Simulation summary

Compound  Symmetry  System  Method  Volume per atom [Å³/atom]  experiment
cubic CdSe  No. 216  3 GPa  r2SCAN  27.3  CdSe (P63mc) at ambient pressure: volume 28.05 Å³/atom (diffraction)
GaBAs2  No. 115  -  PET-OMAD-S (machine-learned potential)  17.8  -
WMoGe  R3m  -  PW91  16.2  -
ZrWN  No. 156  -  WC  13.8  -
Ir2RhPt  No. 139  -  SevenNet-l3i5 (machine-learned potential)  14.8  -
SiGe  No. 44  -  PET-OMAD-S (machine-learned potential)  22.4  -
InAlSb2  No. 156  -  PBEsol  31.8  -
fcc Ag  -  (001) plane strained biaxially by -3%  WC  16.7  unstrained Ag (Fm-3m): volume 16.87 Å³/atom (diffraction)
tetragonal BaO2  I4/mmm  at 10 GPa  PET-OMat-S+D3(BJ) (machine-learned potential)  15.2  BaO2 (I4/mmm) at ambient pressure: volume 16.33 Å³/atom (diffraction)
CdPbSe2  No. 115  -  r2SCAN  34.1  -
CdGeN2  R3m  -  PET-OMAD-S (machine-learned potential)  13.4  -
half-Heusler TaCoSn  -  -  PET-OMat-S (machine-learned potential)  17.7  -
zinc blende GaAs  No. 216  (001) plane strained biaxially by +2.4%  PBEsol  23.3  unstrained GaAs (F-43m): volume 22.59 Å³/atom (diffraction)
fcc La  Fm-3m  -  WC  34.3  volume 37.13 Å³/atom (diffraction)
B2AsSb  P-4m2  -2.25% biaxial strain in the (001) plane  PBEsol  15.2  -
wurtzite BP  -  (11-20) plane strained biaxially by +0.8%  SCAN  11.8  unstrained BP (F-43m): volume 11.77 Å³/atom (diffraction)